When tetragonal iron cobalt boride (FeCoB<sub>2</sub>) (I-4m2) is calculated with MACE-MPA-0 (machine-learned potential), the V/N is 7.8 Å³/atom.
When monoclinic antimony selenide (C2/m) is calculated with PET-OMat-S+D3(BJ) (machine-learned potential), the V/N is 26.7 Å³/atom. In experiments on Sb2Se3 (Pnma), the volume is 26.92 Å³/atom (diffraction).
When rhombohedral ordered Sn<sub>0.4</sub>Ge<sub>0.2</sub>Si<sub>0.4</sub> (R3m) (-1% biaxial strain in the (0001) plane) is calculated with PBEsol, the V/N is 25.7 Å³/atom.
We ran PET-OMat-S (machine-learned potential) on monoclinic lithium nickel aluminum oxide (Li<sub>2</sub>NiAlO<sub>4</sub>) (C2/m) (+1.5% biaxial strain in the (001) plane) and found that its V/N is 8.6 Å³/atom.
When Fe7Ni (C2/m) (-2% biaxial strain in the (001) plane) is calculated with EAM (force field), the V/N is 11.2 Å³/atom.
When monoclinic cobalt palladium germanide (CoPdGe<sub>2</sub>) (P2<sub>1</sub>) is calculated with MACE-MPA-0 (machine-learned potential), the V/N is 14.2 Å³/atom.
When Cd3Ti (Fm-3m) (at 8 GPa) is calculated with PET-MAD-S 1.6 (machine-learned potential), the V/N is 17.9 Å³/atom.
We ran PET-OMAD-S (machine-learned potential) on NbSiC2 (P3m1) and found that its V/N is 12.2 Å³/atom.
We ran PBEsol on trigonal lutetium fluoride (P-3c1) (+3.6% uniaxial strain along [0001]) and found that its V/N is 10.7 Å³/atom.
When cubic hafnium germanide (HfGe) (Fm-3m) is calculated with SevenNet-0 (machine-learned potential), the V/N is 20.0 Å³/atom.
When tetragonal lanthanum lutetium aluminum oxide (LaLuAl<sub>2</sub>O<sub>6</sub>) (P4/mmm) (at 2.5 GPa) is calculated with PBEsol, the V/N is 10.1 Å³/atom.
When trigonal Al-Mo compound Al<sub>2</sub>Mo (P-3m1) is calculated with SevenNet-l3i5 (machine-learned potential), the V/N is 15.2 Å³/atom.
We ran MEAM (force field) on wurtzite aluminum nitride (P6<sub>3</sub>mc) (+0.75% biaxial strain in the (0001) plane) and found that its V/N is 10.5 Å³/atom. Experiment gives unstrained AlN (P63mc) a volume of 10.43 Å³/atom (diffraction).
When trigonal Nb-Co-Cu-Sn compound Nb<sub>2</sub>CoCuSn<sub>2</sub> (P3m1) (+3% uniaxial strain along [1-100]) is calculated with PET-OMat-S (machine-learned potential), the V/N is 17.3 Å³/atom.
When tetragonal tungsten trioxide (P4/ncc) is calculated with PET-OMat-S (machine-learned potential) (remark: doubtful), the V/N is 14.3 Å³/atom. Measurements on it find a volume of 13.74 Å³/atom (diffraction).
We ran PBEsol on tetragonal copper gallium selenide (CuGa<sub>5</sub>Se<sub>8</sub>) (P-42m) (-2.4% uniaxial strain along [110]) and found that its V/N is 23.1 Å³/atom.
We ran PBEsol on Au2ZnSnSe4 (C2) and found that its V/N is 25.5 Å³/atom.
When orthorhombic ordered ZrSi<sub>0.5</sub>Ge<sub>0.5</sub>O<sub>4</sub> (Imm2) is calculated with PBEsol, the V/N is 10.7 Å³/atom.
We ran rigid-ion Morse (force field) on rhombohedral barium titanate (-1% biaxial strain in the (0001) plane) (remark: doubtful) and found that its V/N is 12.6 Å³/atom. As measured, unstrained BaTiO3 (R3m) has a volume of 12.83 Å³/atom (diffraction).
When orthorhombic sodium hydrosulfide (Pbcm) is calculated with PET-OMAD-S+D3(BJ) (machine-learned potential), the V/N is 15.4 Å³/atom.
We ran SevenNet-l3i5 (machine-learned potential) on tetragonal lithium cadmium hydride (LiCdH<sub>2</sub>) (P4/mmm) (at 2.5 GPa) and found that its V/N is 10.7 Å³/atom.
When LiBaF3 (Pm-3m) is calculated with MS2, the V/N is 12.7 Å³/atom.
When monoclinic BiTa<sub>3</sub>N<sub>4</sub>O<sub>4</sub> (Cm) is calculated with PET-OMat-S (machine-learned potential), the V/N is 14.5 Å³/atom.
We ran PBEsol on rhombohedral cerium lanthanum hydride (CeLaH<sub>4</sub>) (R-3m) and found that its V/N is 13.8 Å³/atom.
When L10 PdPt (-0.5% biaxial strain in the (001) plane) is calculated with EAM (force field), the V/N is 14.7 Å³/atom.
When rutile NbO2 (P42/mnm) is calculated with PBEsol, the V/N is 11.6 Å³/atom. As measured, NbO2 (I41/a) has a volume of 11.68 Å³/atom (diffraction).
When tetragonal potassium sodium lead nitride (KNaPbN<sub>2</sub>) (P-4m2) (-0.75% uniaxial strain along [110]) is calculated with CHGNet 0.3.0 (machine-learned potential), the V/N is 20.9 Å³/atom.
We ran PET-OMat-S (machine-learned potential) on otavite (cadmium carbonate) (-2.4% biaxial strain in the (10-10) plane) and found that its V/N is 11.8 Å³/atom. In experiments on unstrained CdCO3 (R-3c), the volume is 11.39 Å³/atom (diffraction).
When hexagonal La-Ga compound LaGa<sub>2</sub> (P6/mmm) is calculated with PBEsol, the V/N is 23.1 Å³/atom. As measured, LaGa2 (P6/mmm) has a volume of 23.71 Å³/atom (diffraction).
When ZrHf3O8 (C222) is calculated with PBE, the V/N is 14.3 Å³/atom.
When tetragonal hafnium zirconium niobium oxide (HfZr<sub>2</sub>NbO<sub>8</sub>) (P-4m2) is calculated with PBEsol, the V/N is 10.8 Å³/atom.
When TiNiZn2 (Fm-3m) is calculated with PBEsol, the V/N is 12.9 Å³/atom.